Calculated properties

r2SCAN meta-GGA predicts that TiV₂C (space group Cmcm, #63) has an energy of formation of -0.44 eV/atom.
Experiment gives Na2MoO4 (Fd-3m) a formation enthalpy of -1468.1 kJ/mol (298 K). r2SCAN meta-GGA predicts that γ-Na₂MoO₄ has an energy of formation of -2.20 eV/atom.
r2SCAN meta-GGA gives Ca₈RuAg₂ (space group Cm, #8) an electrons per atom (filled shells, Ru 4d) of 8.5, a band centre from the Fermi level (filled shells, Ru 4d) of -1.24 eV, an electrons per atom (filled shells, Ag 4d) of 9.9 and a band centre from the Fermi level (filled shells, Ag 4d) of -5.04 eV.
r2SCAN meta-GGA predicts that Y2Au3In (space group Fmmm) has a colour CIELAB (L*) of 75, a colour CIELAB (a*) of -1, a colour CIELAB (b*) of 7 and a colour CIELAB (C*) of 7.
r2SCAN meta-GGA predicts that Ba₂Zn₄AlGe₃ (space group P-4m2, #115) has an interband ε2 (3 eV) of 20 and an interband ε2 (5 eV) of 6.6.
r2SCAN+rVV10 gives NiPSe4 (space group C2/m) an interband ε2 (3 eV) of 14 and an interband ε2 (5 eV) of 9.4.
r2SCAN meta-GGA predicts that Pt₂CoGa (space group I4/mmm, #139) has an absorption of a small sphere in water (400 to 700 nm) of 13 μm²/μm³ and an absorption of a small sphere in water (700 to 1350 nm) of 5.2 μm²/μm³.
r2SCAN meta-GGA gives CaYPt (space group C2/m, #12) a states at Fermi level with spin-orbit coupling of 0.84 per eV per atom and a cohesive energy with spin-orbit coupling of 4.61 eV/atom.
r2SCAN+rVV10 gives MgI2 (space group R-3m) a hole mass (in the ab plane) of 2.0 m_e and a hole mass (along c) of 0.66 m_e.
r2SCAN meta-GGA gives YMn₄P₂ (space group P4₂/mnm, #136) a mean Bader charge (Y) of 1.67 e, a mean Bader charge (Mn) of 0.34 e and a mean Bader charge (P) of -1.52 e.
When SrCl2 (Fm-3m) is measured, the band gap is 7.5 eV (Cl K and L2). HSE06 hybrid DFT predicts that cubic SrCl₂ has a calculated band gap of 6.67 eV.
r2SCAN meta-GGA predicts that LaPd₁₂ (space group I4/mmm, #139) has a states at the Fermi level of 1.31 per eV per atom.
r2SCAN meta-GGA predicts that Ra₂AmIrO₆ (space group Fm-3m, #225) has a nearest neighbours (Ir–O) of 2.00 Å, a nearest neighbours (Am–O) of 2.25 Å and a nearest neighbours (Ra–O) of 3.01 Å.
r2SCAN meta-GGA predicts that SrPt2AlGe (space group P4/nmm) has a mean Bader basin volume (Sr) of 17.5 Å³, a mean Bader basin volume (Pt) of 28.1 Å³, a mean Bader basin volume (Al) of 7.8 Å³ and a mean Bader basin volume (Ge) of 16.6 Å³.
r2SCAN+U predicts that Ra₃Nb₂VO₉ (space group P-3m1, #164) has a hole mass (in the ab plane) of 1.7 m_e and a hole mass (along c) of 35 m_e.
r2SCAN meta-GGA gives LaNiCu₂ (space group Cmcm, #63) a nearest neighbours (Ni–Cu) of 2.44 Å and a nearest neighbours (La–Ni) of 2.65 Å.
r2SCAN meta-GGA predicts that V₄MoSn (space group Cmmm, #65) has a mean Bader charge (V) of 0.36 e, a mean Bader charge (Mo) of -0.64 e and a mean Bader charge (Sn) of -0.81 e.
r2SCAN+U gives LiUF₅ (space group I4₁/a, #88) a field gradient Vzz (Li) of -0.095 ×10²¹ V/m², a field gradient's asymmetry (Li) of 0.60, a quadrupole coupling size (Li) of 0.091 MHz and a highest NQR line (Li) of 0.048 MHz.
r2SCAN meta-GGA gives Sr2Ga2Si (space group C2/m) an electrons per atom (filled shells, Ga 4s) of 1.3, a band centre from the Fermi level (filled shells, Ga 4s) of -6.45 eV, an electrons per atom (filled shells, Ga 4p) of 2.7, a band centre from the Fermi level (filled shells, Ga 4p) of -2.26 eV, an electrons per atom (filled shells, Si 3p) of 3.3 and a band centre from the Fermi level (filled shells, Si 3p) of -2.86 eV.
r2SCAN+rVV10 gives CsCd2Cl5 (space group Cmcm) an electron density of states mass of 0.47 m_e, an effective density of conduction states at 300 K of 8.1e+18 per cm³, a distance to the next conduction band of 0.60 eV, a hole mass of 1.5 m_e, a hole density of states mass of 3.6 m_e and an effective density of valence states at 300 K of 1.7e+20 per cm³.
r2SCAN meta-GGA predicts that Cu9Zn2Ga (space group P4/mmm) has a unscreened plasma energy of free electrons of 8.35 eV, a least unscreened plasma energy over polarisations of 8.15 eV, a lowest plasmon of 12.29 eV, a plasmonic quality −ε1/ε2 at 633 nm of 3.1, a sunlight absorbed by an opaque piece of 18 % and a daylight through a 10 nm film of 46 %.
r2SCAN meta-GGA gives SrZn₂SnGe (space group I4mm, #107) a nearest neighbours (Zn–Ge) of 2.61 Å, a nearest neighbours (Sn–Ge) of 2.70 Å and a nearest neighbours (Sr–Zn) of 3.45 Å.
r2SCAN meta-GGA predicts that Pd₅AuAs (space group P4/mmm, #123) has a plasma frequency of 4.03 eV, a rms Fermi velocity of 4.86 ×10⁵ m/s, a resistivity times mean free path of 16.0 ×10⁻¹⁶ Ω m², a lowest plasma frequency of 3.81 eV, a highest plasma frequency of 4.13 eV and a resistivity times mean free path along best axis of 15.7 ×10⁻¹⁶ Ω m².
r2SCAN+U gives AlCrO4 (space group Cmmm) a states at the Fermi level of 0.19 per eV per atom.